Computed values

At the r²SCAN+rVV10 level, InZn₂NaTe₄ (space group I-42m) shows a density of 4.99 g/cm³, an energy above competing phases of 59 meV/atom and a cohesive energy of 2.72 eV/atom.
According to r2SCAN meta-GGA, the (101) surface of Ru2WSi (space group P4/mmm) (remark: perhaps lowered by a distortion) has a surface energy of 2.7 J/m2.
As measured, Rb2Te (phase not stated) has a density of 3.62 g/cm³ (pycnometric). According to r2SCAN meta-GGA, cubic Rb₂Te has a density of 3.17 g/cm³, an energy above competing phases of -168 meV/atom and a cohesive energy of 2.46 eV/atom.
At the r²SCAN+rVV10 level, LiCoSn4 (space group I4/mcm) (remark: the magnetic order is undecided) shows a magnetic moment of 0.0 μB/atom.
At the HSE06 hybrid DFT level, LiSnSe2 (space group Cm) shows a volume of 27 Å³/atom.
According to r2SCAN meta-GGA, CrBa₃O₆ (space group Cmc2₁) has a shear modulus of 16 GPa and a Young's modulus of 41 GPa.
At the HSE06 hybrid DFT level, Sm2As4O9 (space group P-1) (remark: 4f levels left out) shows a computed least direct gap of 4.47 eV.
According to r2SCAN meta-GGA, NbAgCs₂S₄ (space group Fddd) has a formation energy of -1.2 eV/atom.
At the r²SCAN+rVV10 level, GdI₃ (space group C2/m) shows a shear modulus of 6 GPa and a Young's modulus of 16 GPa.
According to derived from r²SCAN, and from the RPA on the lowest face (on RPBE's orbitals, with r²SCAN's relaxation), alpha-MoB₂ has a ratio of shear modulus times atomic spacing to surface energy by the RPA of 27.5.
In experiments on CuGaSeS (I-42d), the band gap is 2.08 eV (experimental value quoted from Samanta) and the optical gap is 1.92 eV (temperature not clearly stated, probably 77 K, absorption). At the HSE06 hybrid DFT level, CuGaSeS (space group Cc) shows a computed least direct gap of 1.74 eV and a computed band gap with spin-orbit coupling of 1.72 eV.
According to r²SCANh, Sc₇Au₈PdS₁₆ (space group C2/m) has a volume of 22 Å³/atom.
At the r2SCAN meta-GGA level, NiNdSi₂ (space group Cmcm) (remark: 4f moments left out) shows a magnetic moment of 0.0 μB/atom.
According to r²SCAN+rVV10, Bi2Ge3Te6 (space group R3m) has a bulk modulus of 32 GPa.
According to r2SCAN meta-GGA, InCa₂ (space group P6₃/mmc) has a bulk modulus of 31 GPa.
According to HSE06 hybrid DFT, SnFeNaO₄ (space group Pmc2₁) has a computed least direct gap of 3.66 eV, a density of 5.52 g/cm³ and an energy above competing phases of 29 meV/atom.
At the r2SCAN meta-GGA level, Sr3PtP4 (space group Immm) shows a shear modulus of 29 GPa and a Young's modulus of 75 GPa.
According to r²SCAN+rVV10, BiLa₅As₄ (space group R-3m) has a volume of 31 Å³/atom.
According to DFT (PBEsol), Pd₂Zr₄O (331) (space group Fd-3m) has a surface energy of 1.9 J/m2.
According to r²SCAN+rVV10, A15 V3Ge (space group Pm-3n) has an elongation of the equilibrium shape of 1, a flatness of the equilibrium shape of 1, a mean surface energy of the equilibrium shape of 2.558 J/m², a formation energy of a 5 nm particle of -0.145 eV per atom and a sphericity of the equilibrium shape of 0.98.
According to HSE06 hybrid DFT, BiAcO₃ (space group P2₁/c) has a computed band gap of 2.7 eV.
According to r2SCAN meta-GGA, the (100) surface of Cu2HgSnTe2Se2 (space group C2) has a surface energy of 0.3 J/m2.
According to r²SCAN+rVV10, Sb₃Te₂ (01-12) (space group R-3m) has a surface energy of 0.3 J/m2.
According to r2SCAN meta-GGA, wolframite-type NbScO₄ (space group P2/c) (remark: without LO-TO splitting) has a highest zone-center phonon of 821 cm-1.